Computed values

According to MACE-MPA-0 (machine-learned potential), Ta$_5$W$_2$ in C2/m, monoclinic (remark: without LO-TO splitting) has a maximum zone-center phonon frequency (no LO-TO splitting) of 168 cm^-1.
Experimentally, MnGe (P213) has an ordered moment of 1.81 μB (for Mn, in a model of a helix of constant moment, at 1.8 K, by neutron diffraction, on a powder). According to DFT (LDA), MnGe in P2$_1$3, cubic (uniaxial strain ε = -1.5% along [001]) has a N(E) within ~0.2 eV of E$_F$ of 0.498 states/eV per atom, a spin polarization P close to the Fermi level of -8.85 % and a maximum spin magnetic moment on a single atom of 2.218 Bohr magnetons.
According to DFT-HSE06, HfFePd$_6$ in P4/mmm, tetragonal (using the HfTiPd$_6$ cell parameters) has a net magnetic moment μ of 0.6 μB/atom.
When CrN (cubic, Fm-3m) is measured, the density is 6.14 g/cm³ (theoretical density). According to DFT-PBEsol, CrN in I4/mmm, tetragonal has a unit cell dimension a of 2.884 Å, a cell length c of 4.059 Å, a crystal density of 6.493 g/cc, an average nearest-neighbor distance of 2.029 Å, a distance from chromium to the closest atom in its first coordination shell of 2.029 Å and a longest Cr–neighbour distance in the first coordination sphere of 2.039 Å.
Experimentally, Ca2SiO4 (phase not stated) has a Young's modulus of 140 GPa. At the MACE-MPA-0+D3(BJ) (machine-learned potential) level, Ca$_2$SiO$_4$ in P2$_1$/m, monoclinic shows a modulus of rigidity (Hill average) of 31.75 GPa, an E$_{Hill}$ of 83.76 GPa, a VRH Poisson's ratio of 0.319, a polycrystalline longitudinal sound velocity of 6.186 km s⁻¹, a transverse sound velocity v$_t$ of the polycrystalline aggregate of 3.189 km s⁻¹ and a Debye temperature from elastic constants of 451.1 K.
At the DFT-r2SCAN level, Ti$_2$BiAs in R$\bar{3}$m, rhombohedral (using the Zr$_2$BiAs cell parameters) shows a N(E) within ~0.2 eV of E$_F$ of 0.777 states/eV per atom, an avg. Fermi velocity v$_F$ of 2.409 10⁵ m/s, a modulus of rigidity (Hill average) of 27.34 GPa, an E$_{Hill}$ of 68.84 GPa, an elastic stiffness constant C$_{11}$ of 84.89 GPa and an elastic stiffness constant C$_{12}$ of 38.20 GPa.
At the DFT-r2SCAN level, MgTiCu$_4$ in F$\bar{4}$3m, cubic shows a cell volume per atom of 14 Å³/atom.
At the optB88-vdW level, Ir$_7$Al$_3$ in C2/m, monoclinic shows a calculated band gap of 0.0 eV.
According to SevenNet-l3i5+D3(BJ) (machine-learned potential), triclinic H2AlCl5 in P1 has a ΔH$_f$ of -1.1 eV atom⁻¹.
At the DFT-PBEsol level, CaZn in Cmcm, orthorhombic shows a N(E) within ~0.4 eV of E$_F$ of 0.775 states/eV per atom.
At the DFT-PBEsol level, Cu$_3$Co$_4$Ru in Cm, monoclinic shows a cell volume per atom of 11 Å³/atom.
According to rev-vdW-DF2, W$_2$MoSe$_6$ in P$\bar{6}$m2, hexagonal (pressurized to 2 GPa) has a directionally averaged hole effective mass (harmonic mean) of 0.924 m_e.
At the MACE-MPA-0 (machine-learned potential) level, hexagonal AlAgPtY3Mg3 in P-6 shows a ΔH$_f$ of -0.5 eV atom⁻¹.
According to PBEsol+SOC, FePt$_6$Ni in P4/mmm, tetragonal has a net magnetic moment μ of 0.6 μB/atom.
At the DFT-r2SCAN level, La$_2$Rh$_2$SiGeN$_2$ in Imma, orthorhombic (pressurized to 5 GPa) shows a cell volume per atom of 16 Å³/atom.
At the EAM (force field) level, CoAg6 in R-3m shows a lowest optical phonon frequency at Γ (imaginary shown as negative) of 32.49 cm^-1.
According to DFT (LDA), Zr$_4$TiIn$_5$ in P4/mmm, tetragonal has a N(E) within ~0.2 eV of E$_F$ of 0.735 states/eV per atom.
According to DFT (LDA), GaAlAs$_2$ in P3m1, trigonal has a directionally averaged hole effective mass (harmonic mean) of 0.148 m_e.
According to DFT-PBEsol, MgLiCuSiSTe$_3$ in P1, triclinic has a median optical transition energy of 4.248 eV.
At the GFN1-xTB (tight binding) level, RuCoNi$_2$Si$_8$ in R$\bar{3}$m, rhombohedral (pressurized to 3 GPa) shows a cell volume per atom of 15 Å³/atom.
According to DFT-r2SCAN, AgCu$_2$PTe$_4$ in Ama2, orthorhombic has a crystal density of 5.983 g/cc, an average nearest-neighbor distance of 2.570 Å, a unit cell dimension a of 9.356 Å, a unit-cell parameter b of 8.336 Å and a cell length c of 11.05 Å.
According to DFT-HSE06, CsSnPBr$_6$ in P312, trigonal has a cell volume per atom of 41 Å³/atom.
In the lab, C18H10F2N2O4 (P21/c) shows a volume of 10.41 Å³/atom (293 K, diffraction). According to r2SCAN+D3(BJ), C18H10F2N2O4 in P21/c has a cell volume per atom of 10 Å³/atom.
According to DFT-r2SCAN, hR24-WB$_3$ has a unit cell dimension a of 5.200 Å, a cell length c of 9.385 Å, a crystal density of 9.803 g/cc and an average nearest-neighbor distance of 1.871 Å.